Computed values

With DFT-r2SCAN, we obtain for Rb$_{2}$AuI (space group P4/mmm, tetragonal) a cell volume per atom of 39.2 Å³ per atom. Calculations on CaTiFe3P3 (space group P4/nmm) with r²SCAN+rVV10 yield a cell volume per atom of 14.6 Å³ per atom. Calculations on Sc2Al (space group P63/mmc) with DFT-r2SCAN yield a cell volume per atom of 21.3 Å³ per atom. With DFT-HSE06, we obtain for AuAlO$_{2}$ (space group I$\bar{4}$m2, tetragonal) a cell volume per atom of 13.8 Å³ per atom. Calculations on LiMnSb (space group P4/nmm, tetragonal) with DFT-r2SCAN yield a cell volume per atom of 22.6 Å³ per atom. With r²SCAN+rVV10, we obtain for RbCu$_{2}$Sb$_{2}$ (space group I4/mmm, tetragonal) a cell volume per atom of 24.3 Å³ per atom. Calculations on LiCo2O3 (space group C2/m) with DFT-HSE06 yield a cell volume per atom of 8.5 Å³ per atom. Calculations on lithium perchlorate (space group R$\bar{3}$, rhombohedral) with r²SCAN+rVV10 yield a cell volume per atom of 14.0 Å³ per atom. In the lab, LiClO4 (Pnma) shows a volume of 12.05 Å³/atom (diffraction). Calculations on CaNbN2 (space group R-3m) with DFT-r2SCAN yield a cell volume per atom of 12.1 Å³ per atom. With DFT-r2SCAN, we obtain for Li2Mo3Se4 (space group R-3) a cell volume per atom of 18.9 Å³ per atom. Calculations on Cs$_{4}$CaMg$_{3}$F$_{12}$ (space group R$\bar{3}$m, rhombohedral) with DFT-r2SCAN yield a cell volume per atom of 16.8 Å³ per atom. In experiments on Cs4CaMg3F12 (R-3m), the volume is 16.65 Å³/atom (293 K, diffraction). Calculations on EuPt$_{4}$Ge$_{2}$ (space group Cmmm, orthorhombic) with DFT-r2SCAN yield a cell volume per atom of 17.9 Å³ per atom. With DFT-PBE, we obtain for SrGaSn (space group P6$_{3}$/mmc, hexagonal) a cell volume per atom of 29.1 Å³ per atom. Measurements on it find a volume of 27.91 Å³/atom (diffraction). With optB86b-vdW, we obtain for TlSe-type thallium monosulfide a cell volume per atom of 26.1 Å³ per atom. As measured, it has a volume of 25.76 Å³/atom (diffraction). With DFT-r2SCAN, we obtain for SrMnSbAs (space group Pnma, orthorhombic) a cell volume per atom of 25.8 Å³ per atom. With DFT-PBE, we obtain for V$_{2}$CrC$_{3}$ (space group P6$_{3}$/mmc, hexagonal) a cell volume per atom of 8.9 Å³ per atom.